According to PET-OMat-S (machine-learned potential), tetragonal In₂NiSn (P4/mmm, #123) has an elastic constant C44 of 2.53 GPa, a Poisson's ratio (Hill average) of 0.441, a longitudinal speed of sound in a polycrystal of 2.926 km/s, a transverse speed of sound in a polycrystal of 0.951 km/s and an elastic Debye temperature of 116.2 K.
At the PET-OMat-S (machine-learned potential) level, Ru2CoNiAl4 (R-3m) shows an elastic constant C44 of 100.9 GPa, a Poisson's ratio (Hill average) of 0.256, a longitudinal speed of sound in a polycrystal of 6.851 km/s, a transverse speed of sound in a polycrystal of 3.923 km/s and an elastic Debye temperature of 556.4 K.
At the SevenNet-0+D3(BJ) (machine-learned potential) level, trigonal YScInN₃ (P3m1, #156) shows an elastic constant C44 of 76.46 GPa, a Poisson's ratio (Hill average) of 0.288, a longitudinal speed of sound in a polycrystal of 6.456 km/s, a transverse speed of sound in a polycrystal of 3.523 km/s and an elastic Debye temperature of 501.6 K.
According to MACE-MPA-0 (machine-learned potential), rhombohedral Mo₂Pt (R32, #155) has an elastic constant C44 of 83.43 GPa, a Poisson's ratio (Hill average) of 0.347, a longitudinal speed of sound in a polycrystal of 5.095 km/s, a transverse speed of sound in a polycrystal of 2.463 km/s and an elastic Debye temperature of 332.3 K.
According to r2SCAN meta-GGA, SnGe (P63mc) has an elastic constant C44 of 29.36 GPa, a Poisson's ratio (Hill average) of 0.233, a Vickers hardness (empirical estimate) of 5.435 GPa, a longitudinal speed of sound in a polycrystal of 4.314 km/s, a transverse speed of sound in a polycrystal of 2.546 km/s and an elastic Debye temperature of 274.6 K.
According to EAM (force field), TiWAl6 (P4/mmm) (remark: doubtful: it relaxed to a cell whose proportions differ from the given one's by over 8%) has an elastic constant C44 of 32.28 GPa, a Poisson's ratio (Hill average) of 0.362, a longitudinal speed of sound in a polycrystal of 4.896 km/s, a transverse speed of sound in a polycrystal of 2.279 km/s and an elastic Debye temperature of 298.1 K.
According to rigid-ion Morse (force field), tetragonal Ba₃Fe₂O₆ (I4/mmm, #139) has an elastic constant C44 of 34.18 GPa, a Poisson's ratio (Hill average) of 0.327, a longitudinal speed of sound in a polycrystal of 4.934 km/s, a transverse speed of sound in a polycrystal of 2.504 km/s and an elastic Debye temperature of 334.4 K.
According to MACE-MPA-0 (machine-learned potential), trigonal InAlPSb (P3m1, #156) has an elastic constant C44 of 22.33 GPa, a Poisson's ratio (Hill average) of 0.310, a Vickers hardness (empirical estimate) of 3.833 GPa, a longitudinal speed of sound in a polycrystal of 4.607 km/s, a transverse speed of sound in a polycrystal of 2.416 km/s and an elastic Debye temperature of 264.6 K.
According to GGA-PBEsol, wurtzite HgTe has an elastic constant C44 of 11.44 GPa, a Poisson's ratio (Hill average) of 0.351, a longitudinal speed of sound in a polycrystal of 2.756 km/s, a transverse speed of sound in a polycrystal of 1.319 km/s and an elastic Debye temperature of 135.5 K. In the lab, HgTe (F-43m) shows a Poisson's ratio of 0.344 (isotropic average of measured elastic constants) and a longitudinal speed of sound of 2.76 km/s (298 K). In the lab, HgTe (cubic, F-43m) shows a Debye temperature of 143 K.
At the SevenNet-l3i5 (machine-learned potential) level, tetragonal CaZrO₃ (P4mm, #99) shows an elastic constant C44 of 0.77 GPa and a Poisson's ratio (Hill average) of 0.409.
At the PET-OMat-S (machine-learned potential) level, trigonal InGa₂PBi₂ (P3m1, #156) shows an elastic constant C44 of 15.81 GPa.
According to PET-OMat-S (machine-learned potential), rhombohedral Ta₅C₂N₃ (R3̄m, #166) has an elastic constant C44 of 117.2 GPa.
At the PET-OMat-S (machine-learned potential) level, tetragonal TiNb₂N₃ (P4/mmm, #123) shows an elastic constant C44 of 56.54 GPa, a Poisson's ratio (Hill average) of 0.335, a longitudinal speed of sound in a polycrystal of 7.566 km/s, a transverse speed of sound in a polycrystal of 3.772 km/s and an elastic Debye temperature of 573.0 K.
At the MACE-MPA-0 (machine-learned potential) level, TiCo2Cu (P3m1) shows an elastic constant C44 of 52.49 GPa, a Poisson's ratio (Hill average) of 0.324, a longitudinal speed of sound in a polycrystal of 5.327 km/s, a transverse speed of sound in a polycrystal of 2.721 km/s and an elastic Debye temperature of 388.0 K.
At the MACE-MPA-0 (machine-learned potential) level, tetragonal Ti₂AgZn (P4/mmm, #123) shows an elastic constant C44 of 78.90 GPa, a Poisson's ratio (Hill average) of 0.336, a longitudinal speed of sound in a polycrystal of 5.076 km/s, a transverse speed of sound in a polycrystal of 2.526 km/s and an elastic Debye temperature of 331.5 K.
At the PET-OMat-S (machine-learned potential) level, RbLi2SrSe4 (I4mm) shows an elastic constant C44 of 12.03 GPa.